ZrSSe (P3m1) by r2SCAN+rVV10 -> volume 24 Å³/atom
rhombohedral SnGe5N8 (R-3m, rhombohedral) by DFT-PBEsol -> mean electron mass 0.15 m_e
orthorhombic lithium magnesium phosphate (LiMgPO4) (Pnma, orthorhombic) by DFT-PBEsol -> density 2.998 g/cm³, mean distance to the nearest neighbour 1.696 Å, lattice constant a 10.13 Å, lattice constant b 5.891 Å, lattice constant c 4.683 Å, mean distance from the Mg site to its 6 nearest neighbours 2.098 Å; vs observed: a = 10.147, b = 5.909, c = 4.692 Å (diffraction, on the paper's own axes)
tetragonal In2GaPSb2 (I-4m2, tetragonal), uniaxial [001] strain of -2% by revTPSS -> energy relative to the unstrained cell 1.890 meV/atom, uniaxial stress, positive in tension -0.894 GPa
monoclinic Ta3V3B8 (Cm, monoclinic) by DFT (r2SCAN) -> energy of formation -0.8 eV/atom
zircon-type yttrium arsenate by DFT-PBE -> lattice constant a 7.150 Å, lattice constant c 6.360 Å, density 4.654 g/cm³, mean distance to the nearest neighbour 1.820 Å; vs observed: a = 7.039, c = 6.272 Å (chernovite, single crystal), density = 4.87 g/cm³ (chernovite)
tetragonal ScYN2 (P4/mmm, tetragonal) by DFT-PBE -> lowest optical phonon at the zone centre (negative if imaginary) -162.9 cm⁻¹
monoclinic Ti2Sn3S10 (C2/m, monoclinic), uniaxial [010] strain of +1.5% by PET-MAD-S 1.6+D3(BJ) (machine-learned potential) -> volume 22 Å³/atom
trigonal magnesium orthogermanate (Mg2GeO4) (P-3m1, trigonal), uniaxial [11-20] strain of +1.6% by HSE06@PBE -> calculated smallest direct gap 5.387 eV; vs observed: Mg2GeO4 (spinel, Fd-3m): optical gap = 5.1 eV (film, spectroscopic ellipsometry)
VPtPd12Al12 (R-3) by DFT-PBE -> net moment 0.1 μB/atom
tetragonal HfZrSi2O8 (I-4m2, tetragonal) by MACE-MPA-0 (machine-learned potential) -> volume 11 Å³/atom
hexagonal titanium (Ti) (P6/mmm, hexagonal), uniaxial [11-20] strain of +0.5% by PET-OMAD-S (machine-learned potential) (remark: without LO-TO splitting) -> top optical phonon 205 cm-1
orthorhombic In3GaP4 (Amm2, orthorhombic) by DFT-PBEsol -> longest distance from P to its first shell of neighbours 2.563 Å
K6NCl3 (Fm-3m) by DFT-PBE -> calculated band gap 0.0 eV
monoclinic HfTi2 (C2/m, monoclinic), uniaxial [001] strain of -2.4% by DFT (r2SCAN) -> density of states within about 0.2 eV of the Fermi level 0.965 states/eV per atom, energy relative to the unstrained cell 4.791 meV/atom, uniaxial stress, positive in tension -3.187 GPa
tetragonal BST50 (BaSrTi2O6) (I4mm, tetragonal), shear strain of +1.5% between the [001] and [100] directions by mBJ -> calculated smallest direct gap 3.011 eV; vs observed: BaSrTi2O6 (alloy, Pm-3m): smallest direct gap = 3.96 eV (film, optical transmittance)
tetragonal Al2NP (P-4m2, tetragonal) by DFT-PBEsol -> energy of formation -0.8 eV/atom
tetragonal WSO6 (P4mm, tetragonal) by LAK (remark: doubtful) -> mean electron mass 0.61 m_e
tetragonal NaBaZrBiO6 (P4/nmm, tetragonal), -1.5% [110] uniaxial strain, lateral dimensions fixed by DFT-PBE (remark: doubtful) -> hole mass (harmonic mean over directions) 1.454 m_e
cubic potassium tantalate (KTaO3) (Pm-3m, cubic), (001) in-plane biaxial strain of -1% by PET-OMat-S (machine-learned potential) -> energy relative to the unstrained cell 3.834 meV/atom, mean in-plane stress, positive in tension -4.826 GPa
cubic barium titanate, uniaxial [111] strain of +1.5% by GW (G0W0 from PBE) -> calculated smallest direct gap 3.124 eV; vs observed: unstrained BaTiO3 (Pm-3m): band gap = 3.41 eV (thermal gap from high-temperature equilibrium conductivity (above 600 C), conductivity minimum vs PO2)
tetragonal Fe4Co3Ni (P4/mmm, tetragonal), shear strain of +3.38% between the [100] and [001] directions by DFT-PBEsol -> mean distance to the nearest neighbour 2.395 Å, shortest distance from Co to its first shell of neighbours 2.387 Å, longest distance from Co to its first shell of neighbours 2.457 Å
calcite-type sodium nitrate, uniaxial [11-20] strain of -1% by DFT (r2SCAN) -> energy relative to the unstrained cell 0.190 meV/atom, uniaxial stress, positive in tension -0.418 GPa
cubic Ba2LuNbO6 (Fm-3m, cubic) by DFT-PBE -> density 7.038 g/cm³, mean distance to the nearest neighbour 2.224 Å, lattice constant a 8.447 Å, mean distance from the Lu site to its 6 nearest neighbours 2.216 Å